Simulation summary

formula & symmetry & case & observed & method & remark & result \\
\hline
IrO2 & - & sheet, +2% biaxial strain in its plane & - & r²SCAN & - & min. optical phonon freq. at Γ (imag. as negative) 414.4 1/cm \\
α-Cr & - & - & C44 99 GPa (bcc, 298 K) & r²SCAN & - & elastic tensor component C44 99.33 GPa \\
NiTi7Si8 & Cm, No. 8 & - & - & GGA-PBE & - & volume 14.8 A^3/atom \\
La2O3 & Ia-3, No. 206 & in the unit cell of Y2O3 & La2O3 (C-form, Ia-3): optical gap 5.6 eV (film, onset of strong absorption, UV absorption edge) & DFT-LDA & - & calculated lowest direct band-gap energy E_dir 3.404 eV \\
AlTa8TiC6 & P-6m2, No. 187 & - & - & MACE-MPA-0 (machine-learned potential) & - & Hill-averaged shear modulus GH 114.4 GPa; VRH-averaged elastic modulus E 300.1 GPa; elastic tensor component C11 464.9 GPa; elastic tensor component C12 192.9 GPa; elastic tensor component C13 171.7 GPa; elastic tensor component C33 400.0 GPa \\
In2AlGaO6 & Cm & +4.5% biaxial strain in the (100) plane & - & GGA-PBEsol & - & longest Ga–X distance (X = first-shell neighbor) 1.922 Å \\
diaboleite (H4Pb2CuO4Cl2) & - & biaxial ε∥ = +1%, (001) plane & - & GGA-PBEsol & - & magnetic moment per atom 0.08 μB/atom \\
vacancy-ordered double perovskite Cs2TeI6 & - & - & - & GGA-PBE & - & incompressibility 7 GPa \\
SnGeO4 & I41/a & - & - & GGA-PBE & - & crystallographic density Dx 6.533 g cm⁻³; mean NN distance 1.853 Å; unit-cell parameter a 4.866 Å; lattice constant c 10.96 Å; mean bond length between the Sn site and its 8 nearest neighbours 2.234 Å \\
3R-WS2 & R3m, No. 160 & [1-100]–[0001] shear strain: +2.4% & unstrained WS2 (3R, R3m): smallest direct gap 2.06 eV (77 K, A exciton transition energy, exciton binding not added) & DFT-LDA & - & calculated lowest direct band-gap energy E_dir 1.992 eV \\
WMoC & Pnc2 & +1% uniaxial strain along [100] & - & GGA-PBEsol & - & average DOS within approximately ±0.4 eV of the Fermi level 0.518 states/eV per atom; total energy per atom referenced to zero strain 1.441 meV per atom; uniaxial normal stress (compression negative) 4.002 GPa \\
Pt2La3 & R-3, No. 148 & - & - & BLYP & - & formation energy -1.09 eV per atom \\
HgZnCd4Te6 & Pm, No. 6 & - & - & r²SCAN & - & unit-cell parameter a 7.947 Å; lattice parameter b 4.581 Å; lattice constant c 11.24 Å; crystallographic density Dx 6.009 g cm⁻³; mean NN distance 2.776 Å; β (conventional cell) 90.07 ° \\
FeBiO3 & P4mm, No. 99 & - & FeBiO3 (R3c): volume 12.48 Å³/atom (diffraction) & rev-vdW-DF2 & not the ground state & volume 13.4 A^3/atom \\
SnAl2CaO6 & R-3, No. 148 & at a pressure of 3 GPa & - & PET-OMat-S (machine-learned potential) & - & volume 12.4 A^3/atom \\
SnZrPb2O6 & R3m, No. 160 & biaxial ε∥ = -1.6%, (0001) plane & - & PBE0@PBE & doubtful: the step to a band edge, which was taken from another method's bands, may not hold here & calculated band-gap energy 5.06 eV \\
chalcopyrite InAgSe2 & - & - & volume 27.27 Å³/atom (diffraction) & r²SCAN+D3(BJ) & - & volume 27.6 A^3/atom \\
ordered GaTe0.25Se0.5S0.25 & Cm, No. 8 & biaxial ε∥ = +1.2%, (001) plane & - & DFT-LDA & - & total energy per atom referenced to zero strain 1.658 meV per atom; average in-plane normal stress (+ tensile, − compressive) 1.122 GPa \\
VAg2NaF6 & P2_1/c, No. 14 & - & - & PBE+U & - & magnetic moment per atom 0.20 μB/atom \\
rock-salt TlCl & Fm-3m, No. 225 & - & TlCl (CsCl type (B2), Pm-3m): static permittivity 32 (at 0.5-1 MHz) & GGA-PBE & - & static k value 22.0 \\
Al4GaInAs6 & C222, No. 21 & - & - & r²SCAN & - & me* 0.12 m0 \\
CdZnGa4O8 & F-43m & - & - & GGA-PBEsol & - & me* 0.21 m0 \\
ordered Ba0.5Sr0.5ZrO3 & Amm2, No. 38 & - & - & DFT-LDA & - & volume 14.0 A^3/atom \\
SnCuAg2 & P-6m2, No. 187 & at a pressure of 4 GPa & - & GGA-PBE & - & average DOS within approximately ±0.2 eV of the Fermi level 0.322 states/eV per atom \\